When rhombohedral Ba₂SbBr (space group R3̄m) is calculated with r2SCAN+rVV10, the calculated band gap is 1.11 eV.
We ran HSE on vacancy-ordered double perovskite rubidium hexachlorotitanate and found that its calculated least direct gap is 3.48 eV.
When monoclinic AgIn₂S₃I (space group Cm) is calculated with r2SCAN+rVV10, the volume is 27.6 Å³ per atom.
We ran DD-RSH-CAM with spin-orbit coupling on BeGa2Se4 (space group I-42m) and found that its calculated band gap is 2.60 eV.
When defect stannite zinc gallium selenide is calculated with r²SCAN, the electronic permittivity by r2SCAN is 6.84.
We ran r2SCAN+rVV10 on monoclinic CuIn₂Te₃I (space group Cm) and found that its volume is 33.8 Å³ per atom.
When inverse Heusler Mn₂CoSi is calculated with r²SCAN, the energy of formation is -0.32 eV per atom.
When rhombohedral Ca₂SbCl (space group R3̄m) is calculated with r2SCAN+rVV10, the energy of formation is -1.74 eV per atom.
When monoclinic AgGa₂S₃I (space group Cm) is calculated with r2SCAN+rVV10, the volume is 24.2 Å³ per atom.
We ran r2SCAN+rVV10 on Ca2PI (space group R-3m) and found that its calculated band gap is 1.90 eV.
When tetragonal BeGa₂S₄ (space group I4̄2m) is calculated with DD-RSH-CAM with spin-orbit coupling, the calculated band gap is 3.97 eV.
When SrCu2Ge2 (space group I4/mmm) is calculated with r²SCAN, the energy of formation is -0.40 eV per atom.
When full-Heusler Co₂MnSi is calculated with r²SCAN, the volume is 10.9 Å³ per atom. As measured, Co2MnSi (Fm-3m) has a volume of 11.09 Å³/atom (diffraction).
When orthorhombic LaRh₅Si₂ (space group Immm) is calculated with r²SCAN, the net moment is 0.00 μB per atom.
We ran r2SCAN+rVV10 on rhombohedral Ba₂PCl (space group R3̄m) and found that its calculated least direct gap is 1.33 eV.
We ran r2SCAN+rVV10 on vacancy-ordered double perovskite cesium hexachlorozirconate and found that its shear modulus is 8 GPa and its Young's modulus is 21 GPa.
We ran HSE on vacancy-ordered double perovskite cesium zirconium bromide (space group Fm3̄m) and found that its calculated band gap is 3.86 eV. When Cs2ZrBr6 (Fm-3m) is measured, the optical gap is 3.76 eV (nanostructure, UV-visible absorption onset).